DFT results

## CoF₄Ni (Cmmm)
DFT (PBE) results
length of lattice vector a: 6.677 Å
b-axis lattice constant: 6.684 Å
c: 3.147 Å
ρ_calc: 4.578 g/cm^3
mean NN distance: 2.025 Å

## CaCu₂S₄Zr (Pc), +2.4% biaxial strain in the (100) plane
DFT (PBEsol) results
length of lattice vector a: 6.132 Å
b-axis lattice constant: 6.938 Å
c: 6.664 Å
ρ_calc: 4.559 g/cm^3
mean NN distance: 2.354 Å
min. Zr–1NN distance: 2.544 Å

## alpha-AlAsO₄, +1% biaxial strain in the (0001) plane
DFT (PBE) results
length of lattice vector a: 5.188 Å
c: 11.43 Å
ρ_calc: 3.102 g/cm^3
mean NN distance: 1.721 Å
min. As–1NN distance: 1.708 Å
d_max from As to its first coordination shell: 1.712 Å
observed: unstrained AlAsO4 (P3121): density = 3.25 g/cm³; unstrained AlAsO4 (low-quartz type, P3121): a = 5.028, c = 11.228 Å (single crystal, 300 K, single-crystal X-ray diffraction)

## CdZnSSe (P3m1)
DFT-LDA results
length of lattice vector a: 4.002 Å
c: 19.77 Å
ρ_calc: 5.246 g/cm^3
mean NN distance: 2.402 Å
min. Zn–1NN distance: 2.294 Å
d_max from Zn to its first coordination shell: 2.440 Å

## bromargyrite (AgBr)
DFT (PBEsol) results
length of lattice vector a: 5.674 Å
ρ_calc: 6.826 g/cm^3
mean NN distance: 2.837 Å
min. Ag–1NN distance: 2.837 Å
d_max from Ag to its first coordination shell: 2.837 Å
observed: a = 5.767 Å (rock salt), density = 6.473 g/cm³ (bromyrite, 298 K)

## Cu₃O₂Se (P-6m2), at 5 GPa
DFT (PBEsol) results
length of lattice vector a: 3.413 Å
c: 15.23 Å
ρ_calc: 6.520 g/cm^3
mean NN distance: 1.917 Å

## Na2MnZnSb2 (P-4m2), +2% biaxial strain in the (001) plane
DFT (PBE) results
length of lattice vector a: 4.506 Å
c: 7.427 Å
ρ_calc: 4.513 g/cm^3
mean NN distance: 2.939 Å
min. Sb–1NN distance: 2.784 Å
d_max from Sb to its first coordination shell: 2.784 Å

## Mo₃S₄Te₂, sheet, +1.6% uniaxial strain along a shortest lattice vector
DFT (PBEsol) results
length of lattice vector a: 3.306 Å
b-axis lattice constant: 16.73 Å
mean NN distance: 2.455 Å
thickness d from the bottommost to the topmost atom: 3.506 Å
min. Mo–1NN distance: 2.370 Å
d_max from Mo to its first coordination shell: 2.702 Å

## CuInSe₂ (Pmn2₁), -1% biaxial strain in the (010) plane
DFT (PBE) results
length of lattice vector a: 4.150 Å
b-axis lattice constant: 8.439 Å
c: 5.784 Å
ρ_calc: 5.514 g/cm^3
mean NN distance: 2.478 Å
min. Se–1NN distance: 2.413 Å
observed: unstrained CuInSe2 (chalcopyrite, I-42d): density = 5.77 g/cm³

## NbS₇SeW₃ (Pm), -2% uniaxial strain along [100]
PBE+D3(BJ) results
length of lattice vector a: 5.445 Å
b-axis lattice constant: 3.222 Å
c: 12.08 Å
ρ_calc: 7.426 g/cm^3
mean NN distance: 2.412 Å
min. Se–1NN distance: 2.523 Å

## CdHgZn2Se4 (P3m1), +1% biaxial strain in the (11-20) plane
DFT (PBE) results
length of lattice vector a: 4.240 Å
c: 14.08 Å
ρ_calc: 5.809 g/cm^3
mean NN distance: 2.552 Å
min. Hg–1NN distance: 2.678 Å
d_max from Hg to its first coordination shell: 2.693 Å

## CoErSi (Pnma)
DFT (PBE) results
length of lattice vector a: 6.795 Å
b-axis lattice constant: 4.148 Å
c: 6.935 Å

## orthorhombic ZnSiN2 (Pna21), at 10 GPa
r2SCAN meta-GGA results
length of lattice vector a: 5.161 Å
b-axis lattice constant: 6.167 Å
c: 4.959 Å
ρ_calc: 5.112 g/cm^3
mean NN distance: 1.790 Å
min. Zn–1NN distance: 1.997 Å
observed: ZnSiN2 (Pna21): a = 5.246, b = 6.28, c = 5.022 Å (powder XRD, on the paper's own axes)

## half-Heusler CoSbTi (F-43m), -1.2% biaxial strain in the (111) plane
DFT (PBE) results
length of lattice vector a: 5.863 Å
ρ_calc: 7.535 g/cm^3
mean NN distance: 2.526 Å
min. Co–1NN distance: 2.522 Å
d_max from Co to its first coordination shell: 2.588 Å
strain component in the direction normal to (111): 1.031 %
observed: unstrained CoSbTi (half-Heusler, MgAgAs type, F-43m): a = 5.882 Å (ceramic, 300 K, X-ray powder diffraction with Ge standard)

## Nb₂O₈TiW (Pm), +0.5% uniaxial strain along [001]
DFT (PBEsol) results
length of lattice vector a: 4.820 Å
b-axis lattice constant: 2.864 Å
c: 9.739 Å
ρ_calc: 6.739 g/cm^3
mean NN distance: 1.981 Å
min. W–1NN distance: 1.952 Å

## cubic perovskite LaMnO₃, at 6 GPa
DFT (PBE) results
length of lattice vector a: 3.861 Å
ρ_calc: 6.975 g/cm^3
mean NN distance: 2.091 Å
min. O–1NN distance: 1.931 Å
d_max from O to its first coordination shell: 1.931 Å
volumetric change: -3.130 %
observed: LaMnO3 (Pnma) at ambient pressure: density = 6.84 g/cm³

## ordered Hf₀.₈Ti₀.₂C (Immm)
r2SCAN meta-GGA results
length of lattice vector a: 3.241 Å
b-axis lattice constant: 4.585 Å
c: 16.19 Å
ρ_calc: 11.35 g/cm^3
mean NN distance: 2.273 Å

## ZnSnO3 (C2/m)
DFT (PBEsol) results
length of lattice vector a: 12.21 Å
b-axis lattice constant: 3.225 Å
c: 6.804 Å
ρ_calc: 6.030 g/cm^3
mean NN distance: 1.974 Å
β angle of the conventional unit cell: 107.5 °

## Na2NiCl4 (I41/amd), +4.5% biaxial strain in the (001) plane
DFT (PBEsol) results
length of lattice vector a: 8.120 Å
c: 9.875 Å
ρ_calc: 2.514 g/cm^3
mean NN distance: 2.393 Å
min. Ni–1NN distance: 2.254 Å
d_max from Ni to its first coordination shell: 2.254 Å

## ordered Hf₀.₂₅Zr₀.₅Ti₀.₂₅O₂ (Cmm2), +2.4% biaxial strain in the (001) plane
DFT (PBE) results
length of lattice vector a: 6.973 Å
b-axis lattice constant: 6.984 Å
c: 6.287 Å
ρ_calc: 5.822 g/cm^3
mean NN distance: 2.044 Å
min. Hf–1NN distance: 2.085 Å

## AgCu₄NiSn₂ (Pm)
r2SCAN meta-GGA results
length of lattice vector a: 4.831 Å
b-axis lattice constant: 4.354 Å
c: 5.540 Å
ρ_calc: 9.381 g/cm^3
mean NN distance: 2.628 Å
β angle of the conventional unit cell: 90.79 °

## A15 GaNb₃
DFT (PBE) results
length of lattice vector a: 5.176 Å
ρ_calc: 8.345 g/cm^3
mean NN distance: 2.664 Å
min. Ga–1NN distance: 2.893 Å
d_max from Ga to its first coordination shell: 2.893 Å
observed: a = 5.171 Å (Cr3Si type, annealed)

## ordered Hf₀.₅Ti₀.₅C (R-3m), -2.25% biaxial strain in the (0001) plane
r2SCAN meta-GGA results
length of lattice vector a: 3.110 Å
c: 15.70 Å
ρ_calc: 9.486 g/cm^3
mean NN distance: 2.203 Å
min. Hf–1NN distance: 2.259 Å
d_max from Hf to its first coordination shell: 2.259 Å

## NiPtSi₂ (Pmn2₁), +2.4% uniaxial strain along [100]
DFT (PBEsol) results
length of lattice vector a: 3.583 Å
b-axis lattice constant: 5.300 Å
c: 5.696 Å
ρ_calc: 9.515 g/cm^3
mean NN distance: 2.350 Å
min. Si–1NN distance: 2.343 Å